{"compound": "HfTaSi", "space_group": "P4/nmm", "system": "(100) surface, 9.5 Å film", "method": "HISS", "calculated band gap [eV]": 0.00}
{"compound": "Mg2VI6", "space_group": "P-31m", "system": "2D sheet, number of layers: 1", "method": "HSE06+D3", "largest spin moment on one atom [μB]": 2.674}
{"compound": "V", "space_group": "Im-3m", "experimental value": "volume 13.94 Å³/atom (diffraction)", "method": "r2SCAN+D3(BJ)", "volume [Å³/atom]": 13.0}
{"compound": "Nb2Cr3Fe", "space_group": "R-3m", "system": "Ti substituting for Nb, 1 in 8", "method": "PET-OMat-S (machine-learned potential)", "substitution energy [eV]": -0.40}
{"compound": "TaMn4Al3", "space_group": "P4/mmm", "method": "SOGGA", "density of states within about 0.4 eV of the Fermi level [states/eV per atom]": 0.891, "spin polarisation near the Fermi level [%]": -54.76, "largest spin moment on one atom [μB]": 2.258}
{"compound": "BaSrBiAt", "space_group": "R3m", "method": "optB88-vdW", "calculated widest gap near the Fermi level [eV]": 0.790, "calculated gap between filled and empty levels [eV]": 0.790}
{"compound": "Ca2PdCuP2", "space_group": "P-6m2", "system": "silver substituting for palladium (AgPd), 1/4 substitution", "method": "MS-PBEl", "remark": "doubtful: it includes the strain energy of another functional's geometry", "substitution energy [eV]": 0.85}
{"compound": "Ti7VC2N6", "space_group": "P1", "system": "neutral Ti vacancy (site 7 of 7), 32-atom cell", "method": "GGA-PBEsol", "density of states within about 0.4 eV of the Fermi level [states/eV per atom]": 0.368}
{"compound": "K2ZrF6", "space_group": "C2/c", "system": "(010)-oriented surface, 11.4 Å thin film", "method": "LDA", "remark": "doubtful: it includes the strain energy of another functional's geometry", "surface energy [J/m2]": 0.38}
{"compound": "ZrPt2Se5Te", "space_group": "Cm", "system": "2D sheet, thickness of 3 layers", "method": "HSE06+D3", "remark": "doubtful", "ionization energy [eV]": 5.16}
{"compound": "La5Ga2", "space_group": "C2/c", "system": "In substituting for Ga, 1 in 8", "method": "vdW-DF-C09", "remark": "doubtful: the cells may differ in a second way, such as a distortion that only some of them made, so their differences needn't come from the stated change", "density of states within about 0.4 eV of the Fermi level [states/eV per atom]": 1.194}
{"compound": "CaZrF6", "space_group": "Cmme", "system": "neutral Ca vacancy, 32-atom cell, from the pure elements", "method": "PET-OMat-S (machine-learned potential)", "formation energy [eV]": 13.79}